{"formula": "antimony selenobromide", "sg": "Pnma", "case": "at the lattice parameters of SbSBr", "xc": "PBE+D3(BJ)", "remark": "without LO-TO splitting", "highest optical phonon frequency at Γ [cm⁻¹]": 216}
{"formula": "AlAs₂GaIn₂Sb₂", "sg": "Fmm2", "xc": "MACE-MPA-0 (machine-learned potential)", "remark": "without LO-TO splitting", "highest optical phonon frequency at Γ [cm⁻¹]": 295}
{"formula": "AgLaO₂", "sg": "R3̄m", "case": "at the lattice parameters of LuAgO₂", "xc": "r²SCAN", "remark": "doubtful", "conduction-band effective mass [mₑ]": 0.54}
{"formula": "NiAs-type magnesium telluride", "case": "(101̄0)-plane biaxial strain: +2%", "xc": "r²SCAN", "remark": "without LO-TO splitting", "highest optical phonon frequency at Γ [cm⁻¹]": 298}
{"formula": "GePb₂Sn", "sg": "P4̄m2", "case": "ε_[110] = -1%, uniaxial", "xc": "PET-OMAD-S (machine-learned potential)", "strain-induced change in total energy [meV/atom]": 0.243, "axial stress under uniaxial loading (tensile positive) [GPa]": -0.235}
{"formula": "FeMnNi₄Pt₂", "sg": "C2/m", "xc": "MACE-MPA-0 (machine-learned potential)", "B0 [GPa]": 208}
{"formula": "GaAl3O6", "sg": "R-3", "case": "R-3 order with 50% unlike pairs", "xc": "r²SCAN", "remark": "doubtful: it includes the strain energy of another functional's geometry", "ΔEf [eV atom⁻¹]": -3.05}
{"formula": "Sn₂Te₈TiZr", "sg": "P2/m", "case": "(100)-plane biaxial strain: -0.8%", "xc": "LDA", "calculated E_gap [eV]": 0.00}
{"formula": "C₃GeSi₄", "sg": "Cm", "xc": "PBEsol", "a [angstrom]": 12.32, "unit cell dimension b [angstrom]": 3.194, "length of lattice vector c [angstrom]": 5.763, "mass density [g/cm^3]": 3.650, "mean NN distance [angstrom]": 1.957, "angle between the a and c axes of the conventional cell [deg]": 117.5}
{"formula": "As₃B₂Ga", "sg": "Imm2", "xc": "revPBE", "directional harmonic mean hole mass ⟨1/mh*⟩⁻¹ [mₑ]": 0.201}
{"formula": "LaO₁₂Sb₅", "sg": "R3̄m", "xc": "PW91", "remark": "doubtful", "directional harmonic mean hole mass ⟨1/mh*⟩⁻¹ [mₑ]": 1.944}
{"formula": "AuO2", "sg": "Fd-3m", "xc": "PBEsol", "remark": "doubtful", "DOS near EF (about ±0.4 eV) [states/eV per atom]": 0.901}
{"formula": "C₂HfSi", "sg": "P6₃mc", "xc": "PBEsol", "wavenumber of the lowest-lying optical phonon at the Brillouin zone centre (negative if imaginary) [cm⁻¹]": 45.57}
{"formula": "Co₃FeNi₃Pt", "sg": "P4mm", "xc": "PW91", "remark": "doubtful: it includes the strain energy of another functional's geometry", "ΔEf [eV atom⁻¹]": -0.04}
{"formula": "Ir₃LaSi₂", "sg": "P6/mmm", "xc": "PBE", "ΔEf [eV atom⁻¹]": -0.91}
{"formula": "SSe₃Zn₄", "sg": "Cm", "xc": "PBE", "mass density [g/cm^3]": 4.842, "mean NN distance [angstrom]": 2.424, "a [angstrom]": 14.85, "unit cell dimension b [angstrom]": 4.001, "length of lattice vector c [angstrom]": 6.926, "angle between the a and c axes of the conventional cell [deg]": 117.8}
{"formula": "Ge₃LaRh", "sg": "I4mm", "case": "at the lattice parameters of LaRhSi₃", "xc": "r²SCAN", "calculated E_gap [eV]": 0.00, "observed": "unstrained Ge3LaRh (I4mm): band gap 0 eV (a metal, no gap)"}
{"formula": "Sc3YGaN5", "sg": "R3m", "xc": "RPBE", "conduction-band effective mass [mₑ]": 0.30}
{"formula": "CaPd₂", "sg": "Fd3̄m", "case": "at the lattice parameters of CaAl₂", "xc": "SCAN", "DOS near EF (about ±0.2 eV) [states/eV per atom]": 0.534}
{"formula": "CuMgO₂", "sg": "P4/mmm", "xc": "PBEsol", "volume [A^3/atom]": 14.1}
{"formula": "HgCdS2", "sg": "P4/mmm", "xc": "PBE", "calculated E_gap [eV]": 0.00}
{"formula": "Cu₂GeTe₄Zn", "sg": "I4̄2m", "case": "ε_[001] = +3%, uniaxial", "xc": "PW91", "strain-induced change in total energy [meV/atom]": 2.955, "axial stress under uniaxial loading (tensile positive) [GPa]": 1.222}
{"formula": "FeLiP", "sg": "P4/nmm", "xc": "PBEsol", "remark": "doubtful", "length of lattice vector c [angstrom]": 5.867, "observed": "a = 3.692, c = 6.031 Å (powder X-ray diffraction)"}
{"formula": "orthorhombic magnesium germanium nitride", "xc": "PBEsol", "a [angstrom]": 5.499, "unit cell dimension b [angstrom]": 6.620, "length of lattice vector c [angstrom]": 5.174, "mass density [g/cm^3]": 4.407, "mean NN distance [angstrom]": 1.913, "shortest Ge–neighbor distance in the first coordination shell [angstrom]": 1.853, "observed": "a = 5.494, b = 6.611, c = 5.166 Å (wurtzite-derived orthorhombic, powder, on the paper's own axes), density 4.41 g/cm³ (X-ray density, X-ray powder diffraction)"}
{"formula": "PbSnSe2", "sg": "R-3m", "case": "+1.2% uniaxial strain along [11-20]", "xc": "r²SCAN", "strain-induced change in total energy [meV/atom]": 0.779, "axial stress under uniaxial loading (tensile positive) [GPa]": 0.725}
{"formula": "As₃GaIn₃P", "sg": "Pmm2", "case": "ε_[100] = +1.5%, uniaxial", "xc": "PBEsol", "calculated E_gap [eV]": 0.00}
{"formula": "Hf9MoCr3Mn", "sg": "P63/mmc", "xc": "PBE", "calculated k-mesh bandgap (can be wider than the actual bandgap, values under 0.1 eV given as 0) [eV]": 0.00}
{"formula": "AgCl₄In", "sg": "C2/m", "xc": "HSE06@PBE", "calculated smallest valence-to-conduction band gap at the same k-point [eV]": 3.366}
{"formula": "F₆LuSc", "sg": "P2/m", "xc": "PBEsol", "remark": "doubtful", "conduction-band effective mass [mₑ]": 3.19}
{"formula": "NiSi2", "sg": "Fm-3m", "xc": "PET-MAD-S 1.6 (machine-learned potential)", "volume [A^3/atom]": 12.9, "observed": "volume 13.17 Å³/atom (diffraction)"}
{"formula": "Ge₂N₄Si", "sg": "R3m", "xc": "PBE", "conduction-band effective mass [mₑ]": 0.38}
{"formula": "silicon dioxide", "sg": "P6₂22", "case": "ε_[11̄00] = -3%, uniaxial", "xc": "PBEsol", "strain-induced change in total energy [meV/atom]": 4.875, "axial stress under uniaxial loading (tensile positive) [GPa]": -3.481}